Simulation summary

Crystal  Symmetry  System  observed  Method  Remark  Result
In2CrSbO8  Cmmm  keeping the MoIn2SbO8 lattice  -  GGA-PBEsol  -  highest spin magnetic moment among all atomic sites 0.981 μ_B
Ba2LaRuO6  R-3  +1% uniaxial strain along [0001]  unstrained Ba2LaRuO6 (P-1): ordered moment = 1.96 μB (powder, for Ru, neutron diffraction)  r²SCAN  not the ground state  highest spin magnetic moment among all atomic sites 1.821 μ_B; E(ε) − E(0) 0.492 meV/atom; σ_uniaxial (tensile > 0) 0.996 GPa
VClBr3  Pmn2_1  external pressure of 4 GPa  -  r2SCAN+rVV10  -  highest spin magnetic moment among all atomic sites 0.979 μ_B
NiSr2BaO4  C2/c  external pressure of 7.5 GPa  -  HSE  -  highest spin magnetic moment among all atomic sites 1.482 μ_B
VSe  P6_3/mmc  uniaxial [0001] strain of +2%, laterally clamped  -  HSE  not the ground state  highest spin magnetic moment among all atomic sites 2.749 μ_B; E(ε) − E(0) 3.583 meV/atom; σ_uniaxial (tensile > 0) 2.911 GPa
CuSiO3  Pmma  under uniaxial strain of +3% in the [010] direction  -  HSE06+D3(BJ)  not the ground state  highest spin magnetic moment among all atomic sites 0.780 μ_B; E(ε) − E(0) 11.40 meV/atom; σ_uniaxial (tensile > 0) 10.83 GPa
VHf2S3Se3  P3m1  -  -  HSE  -  highest spin magnetic moment among all atomic sites 1.269 μ_B
NdHI2  P6_3/mmc  keeping the LaHI2 lattice  -  HSE12s  -  highest spin magnetic moment among all atomic sites 2.865 μ_B
AuCrSc2C  P4/mmm  external pressure of 4 GPa  -  GGA-PBEsol  doubtful: differences from other cells or methods may come from unequal k-meshes, smearings or other settings  highest spin magnetic moment among all atomic sites 1.342 μ_B
TbNaO2  I4_1/amd  +1% equibiaxial strain in (001)  -  GGA-PBEsol  -  highest spin magnetic moment among all atomic sites 5.813 μ_B; E(ε) − E(0) 1.905 meV/atom; average in-plane normal stress (+ tensile, − compressive) 2.253 GPa
NiCuO2  C2/m  (001) in-plane biaxial strain of +1%, no out-of-plane cell relaxation  -  r2SCAN+SOC  doubtful  highest spin magnetic moment among all atomic sites 1.538 μ_B; largest absolute orbital contribution to an atom's magnetic moment 0.076 μ_B
PdIrBaO6  P312  -0.8% equibiaxial strain in (0001)  -  r²SCAN  -  highest spin magnetic moment among all atomic sites 1.216 μ_B; E(ε) − E(0) 1.201 meV/atom; average in-plane normal stress (+ tensile, − compressive) -1.597 GPa
MnBaSO  P2_1/m  -  -  vdW-DF-C09  -  highest spin magnetic moment among all atomic sites 4.110 μ_B
CuSrO6I  P312  -  -  r²SCAN  -  highest spin magnetic moment among all atomic sites 1.018 μ_B
MnMg3Se4  P-42m  -  -  AM05+U+SOC  -  highest spin magnetic moment among all atomic sites 4.539 μ_B; largest absolute orbital contribution to an atom's magnetic moment 0.007 μ_B
CoPt3  Pm-3m  +3.6% shear strain between [110] and [001]  unstrained CoPt3 (Pm-3m): ordered moment = 1.64 μB (for Co, polarized neutron diffraction)  r²SCAN  -  highest spin magnetic moment among all atomic sites 2.282 μ_B; E(ε) − E(0) 7.238 meV/atom; shear stress 4.457 GPa
CuPd2Nb  P4/mmm  -  -  LDA  doubtful: a missing or small moment may come from starting with too little spin, or none  highest spin magnetic moment among all atomic sites 0.000 μ_B
AlCoMn2  F-43m  uniaxial [001] strain of +1%, laterally clamped  -  GGA-PBEsol  doubtful  highest spin magnetic moment among all atomic sites 2.440 μ_B; E(ε) − E(0) 0.968 meV/atom; σ_uniaxial (tensile > 0) 2.722 GPa
NdKSe2  R-3m  -  -  HSE  -  highest spin magnetic moment among all atomic sites 3.004 μ_B
GaCrCu2O4  C2/m  -  -  PBEsol+U  -  highest spin magnetic moment among all atomic sites 2.724 μ_B
VMgI4  P2/m  -  -  HLE17  -  highest spin magnetic moment among all atomic sites 2.851 μ_B
InRuBa2O6  Fm-3m  +1.5% equibiaxial strain in (111)  -  r²SCAN  not the ground state  highest spin magnetic moment among all atomic sites 1.769 μ_B; E(ε) − E(0) 5.529 meV/atom; average in-plane normal stress (+ tensile, − compressive) 4.185 GPa
rutile VO2  P42/mnm  +1.5% biaxial strain in the (110) plane  -  HSE  -  highest spin magnetic moment among all atomic sites 0.903 μ_B; E(ε) − E(0) 8.994 meV/atom; average in-plane normal stress (+ tensile, − compressive) 9.570 GPa
ULi3O4  I4/mmm  -  -  HISS  -  highest spin magnetic moment among all atomic sites 0.809 μ_B
NiZrO3  R-3  +0.5% biaxial strain in the (10-10) plane  -  r²SCAN  -  highest spin magnetic moment among all atomic sites 1.688 μ_B; E(ε) − E(0) 0.419 meV/atom; average in-plane normal stress (+ tensile, − compressive) 1.174 GPa
EuOH  R-3m  -  -  PBEsol+U  -  highest spin magnetic moment among all atomic sites 5.961 μ_B
ZnFeP2O7  P1  -  -  SCAN  -  highest spin magnetic moment among all atomic sites 3.667 μ_B
SnRhMnTi  F-43m  keeping the TiMnRhGe lattice  -  r²SCAN  -  highest spin magnetic moment among all atomic sites 0.000 μ_B
CrYF6  R-3  -1.5% equibiaxial strain in (0001)  -  HSE  -  highest spin magnetic moment among all atomic sites 2.578 μ_B; E(ε) − E(0) 0.826 meV/atom; average in-plane normal stress (+ tensile, − compressive) -0.377 GPa
InMnAgTe3  P1  -3% equibiaxial strain in (100)  -  r2SCANh  -  highest spin magnetic moment among all atomic sites 4.408 μ_B
orthorhombic CuGeO3  Pmma  under uniaxial strain of -0.5% in the [010] direction  -  PBEsol+SOC  not the ground state  highest spin magnetic moment among all atomic sites 0.613 μ_B; largest absolute orbital contribution to an atom's magnetic moment 0.057 μ_B
Sr2CrNbO6  C2/m  +3% uniaxial strain along [010], other dimensions held  -  CAM-B3LYP  not the ground state  highest spin magnetic moment among all atomic sites 2.580 μ_B; E(ε) − E(0) 10.80 meV/atom; σ_uniaxial (tensile > 0) 9.162 GPa